Computed values

Crystal  Space group  System  Method  Remark  Result  observed
Mg5CdS6  -  (010)-cut slab, about 11 Å thick ({110} on the underlying cubic axes)  HSE12s  -  calculated band gap 2.42 eV  -
MnS6F2  C2/m  -  rVV10  not the ground state  calculated band gap 0.94 eV  -
ZrTaSi  P4/nmm  -  HSE06  -  density of states within about 0.4 eV of the Fermi level 0.340 states/eV per atom  -
Ni8PtSi3  P1  far pair  r²SCAN+SOC  doubtful: it includes the strain energy of another functional's geometry  interaction energy of the pair (negative for attraction) -0.240 eV  -
Sb2SnTe5  P1  -  rev-vdW-DF2  -  volume 37.3 Å³ per atom  -
Y2ZrPd9  P4/mmm  neutral Pd vacancy (site 2 of 4), 24-atom cell  r²SCAN  -  density of states within about 0.4 eV of the Fermi level 0.282 states/eV per atom  -
LaSe2  Pma2  -  r²SCAN  -  lattice constant a 8.523 Å; lattice constant b 4.281 Å; lattice constant c 8.647 Å  -
TaWN  P31m  -  HSE12s  -  density of states within about 0.4 eV of the Fermi level 0.354 states/eV per atom  -
Ca2ZnGa3Al4  P-4m2  neutral Al-on-Ga antisite (4-fold site), 30-atom cell  r²SCAN  -  density of states within about 0.4 eV of the Fermi level 0.229 states/eV per atom  -
Au2Cu2SnBi  I4mm  (100) surface, 6.3 Å film  PBEsol  doubtful  density of states within about 0.2 eV of the Fermi level 0.334 states/eV per atom  -
TaVW4  P4/mmm  (110) facet, 6.7 Å film  PBEsol  -  density of states within about 0.2 eV of the Fermi level 0.949 states/eV per atom  -
Hf2Pt2S3Se5  Cm  -  r²SCAN+D3(BJ)  doubtful  electron effective mass 0.36 electron masses  -
güggenite (MgCu2O3)  -  substitutional Al impurity at the Mg site, 1 in 8  optPBE-vdW  doubtful: it includes the strain energy of another functional's geometry  substitution energy -0.91 eV  -
NbPt6Ni2  C2/m  (100) facet, 5.5 Å film  PBEsol  -  density of states within about 0.2 eV of the Fermi level 1.003 states/eV per atom  -
Cd5ZnS3Se3  R3  neutral Cd vacancy (site 1 of 3), 24-atom cell  HSE06  doubtful: the moment doesn't fit the electron count, so bands are partly filled on this k-mesh  calculated widest gap near the Fermi level 1.356 eV; calculated gap between filled and empty levels 0.000 eV; net spin moment of the cell 1 μB; largest spin moment on one atom 0.245 μB  -
elpasolite Cs2NaCeCl6  -  substitutional Ba impurity at the Cs site, 1 in 8  r²SCAN0  doubtful  calculated widest gap near the Fermi level 5.004 eV  Cs2NaCeCl6 (Fm-3m): optical gap 3.52 eV (nanostructure, UV-vis absorption)
Ag2SnS2Te  Cmc21  (100) facet, 6.1 Å film  PBEsol  -  surface energy 0.21 J/m²  -
TlI3  Pnma  (001) surface, 9.6 Å film  HSE06  -  ionization energy 6.79 eV  -
InAl3N4  Amm2  neutral Al-on-In antisite, 32-atom cell, from the pure elements  r²SCAN  -  formation energy -3.63 eV  -
Zr2PdAl3  R-3m  substitutional Ta impurity at the Zr site, 1 in 8  MS-PBEl  doubtful: it includes the strain energy of another functional's geometry  substitution energy 0.90 eV  -
Al3B3P4As2  Cm  substitutional In impurity at the Al site (site 1 of 3), 1 in 6  DD-RSH-CAM+SOC  -  calculated widest gap near the Fermi level 0.917 eV; calculated gap between filled and empty levels 0.917 eV  -
SnTe2  P-3m1  (0001) surface, 22.8 Å film  LDA  -  work function 5.18 eV  -
Y2RuCoSi2  P-4m2  -  r²SCAN  -  density of states within about 0.4 eV of the Fermi level 0.520 states/eV per atom  -
Al4PAsSb2  Amm2  neutral As vacancy, 48-atom cell  r²SCAN  -  calculated widest gap near the Fermi level 0.343 eV; calculated gap between filled and empty levels 0.000 eV  -
NiAu2  C2/m  -  HSE06  doubtful: it includes the strain energy of another functional's geometry  formation energy -0.02 eV per atom  -
BaSrAl4Ge4  Cmmm  -  PBEsol  -  density of states within about 0.4 eV of the Fermi level 0.240 states/eV per atom; highest zone-centre vibration of the computed cell 322.1 cm⁻¹; energy of mixing from BaAl2Ge2 and SrAl2Ge2 in the I4/mmm structure 2.308 meV/atom  -
WN2  Fm-3m  -  WC  -  density of states within about 0.4 eV of the Fermi level 0.678 states/eV per atom  -
Pt2PdNi6  P42/mnm  (100) facet, 11.5 Å film  r²SCAN  -  surface energy 2.28 J/m²  -
stannite Cu2HgSnTe4  -  substitutional Pt impurity at the Hg site, 1 in 4  PBEsol+U  -  calculated gap between filled and empty levels 0.000 eV  -
Zr2TiNbN4  P4mm  (110) facet, 11.1 Å film  r²SCAN+SOC  -  work function 2.44 eV  -
IrB3  P63/mmc  -  PBEsol  -  volume 8.4 Å³ per atom  -
K3Na3Bi2  P3m1  substitutional Cs impurity at the K site (next to 4 Bi, 1 K and 6 Na), 1 in 12  PBEsol  -  substitution energy 0.24 eV  -